Calculated properties

crystal & space group & case & theory & remark & result & measured \\
\hline
ordered Tl$_2$Cd$_{0.5}$Hg$_{0.5}$SiTe$_4$ & P-42m & - & vdW-DF-cx & - & m$_h$* (harmonic average over directions) 0.615 m_e & - \\
C$_{20}$H$_{10}$F$_8$O$_4$ & P-1 & - & LDA & doubtful & m$_h$* (harmonic average over directions) 3.109 m_e & - \\
BaZnO$_2$ & P3$_1$21 & uniaxial strain ∥ [0001]: +1% & GGA-PBEsol & - & m$_h$* (harmonic average over directions) 2.263 m_e; energy relative to the unstrained structure 0.391 meV per atom; longitudinal stress in uniaxial tension (+) or compression (−) 0.820 GPa & - \\
Ca$_3$Ga$_3$Si$_2$SbO$_{14}$ & P321 & +1.5% biaxial strain parallel to (0001) & GGA-PBEsol & doubtful & m$_h$* (harmonic average over directions) 4.253 m_e & - \\
Ag$_3$AsS$_3$Te & R3m & - & TASK & - & m$_h$* (harmonic average over directions) 0.939 m_e & - \\
Ca$_2$Ge$_3$O$_8$ & C2/m & - & TM & doubtful & m$_h$* (harmonic average over directions) 2.458 m_e & - \\
PO$_2$ & P2$_1$/c & - & LDA & - & m$_h$* (harmonic average over directions) 1.762 m_e & - \\
LaBi$_2$O$_4$Cl & P4/mmm & biaxially strained by +1% in the (001) plane, cell otherwise fixed & r²SCAN & - & m$_h$* (harmonic average over directions) 1.105 m_e; median energy of optical excitations 6.601 eV; energy relative to the unstrained structure 2.242 meV per atom; mean in-plane normal stress in the tension-positive convention 2.295 GPa & - \\
GaAlBP$_3$ & Cm & - & SCAN & - & m$_h$* (harmonic average over directions) 0.293 m_e & - \\
Ba3SrSn2O8 & Amm2 & - & GGA-PBEsol & doubtful & m$_h$* (harmonic average over directions) 1.413 m_e & - \\
MgO & Pm-3m & - & optB88-vdW & - & m$_h$* (harmonic average over directions) 1.357 m_e & - \\
BeCd5Te6 & P3m1 & +2.4% biaxial strain in the (11-20) plane & r²SCAN & - & m$_h$* (harmonic average over directions) 0.282 m_e; energy relative to the unstrained structure 7.468 meV per atom; mean in-plane normal stress in the tension-positive convention 1.569 GPa & - \\
HgTl$_2$PbBr$_4$ & C2/m & biaxially strained by -1.5% in the (100) plane, cell otherwise fixed & WC & - & m$_h$* (harmonic average over directions) 0.437 m_e & - \\
ordered Cd$_{0.25}$Hg$_{0.25}$Zn$_{0.5}$Te & Pm & - & r²SCAN & - & m$_h$* (harmonic average over directions) 0.191 m_e & - \\
LiSc$_2$BiO$_6$ & R3 & R3 site ordering, fraction of unlike pairs = 12% & r2SCAN+D3(BJ) & doubtful & m$_h$* (harmonic average over directions) 4.497 m_e & - \\
LaY4LuO9 & Cm & - & TASK & doubtful & m$_h$* (harmonic average over directions) 3.720 m_e & - \\
YBr$_3$ & P6$_3$/m & - & LDA & - & m$_h$* (harmonic average over directions) 1.104 m_e & - \\
CO$_2$ & P4$_2$/mnm & - & r2SCAN+rVV10 & doubtful & m$_h$* (harmonic average over directions) 3.044 m_e & - \\
scheelite-type CaMoO$_4$ & - & - & LDA & doubtful & m$_h$* (harmonic average over directions) 1.957 m_e & - \\
Ti2RuNiP2 & I-42d & - & r²SCAN & - & m$_h$* (harmonic average over directions) 0.631 m_e & - \\
2H-WSe2 & P63/mmc & - & r2SCAN+rVV10 & - & m$_h$* (harmonic average over directions) 0.828 m_e; median energy of optical excitations 4.360 eV & WSe2 (1H monolayer, P63/mmc): hole mass 0.4 m_e (monolayer, doped, scanning SET compressibility) \\
Rb$_2$SiSb$_2$ & Ibam & - & GGA-PBEsol & - & m$_h$* (harmonic average over directions) 0.570 m_e; VRH shear modulus G 6.94 GPa; Young's modulus E in the Hill approximation 18.29 GPa; isotropic Poisson ratio (VRH) 0.318; polycrystalline longitudinal sound velocity 2.597 km/s & - \\
NaSbV$_4$O$_{12}$ & P-1 & +3% biaxial strain parallel to (001) & vdW-DF-cx & doubtful & m$_h$* (harmonic average over directions) 4.870 m_e & - \\
GaAsS4 & I-4 & - & LDA & doubtful & m$_h$* (harmonic average over directions) 0.463 m_e & - \\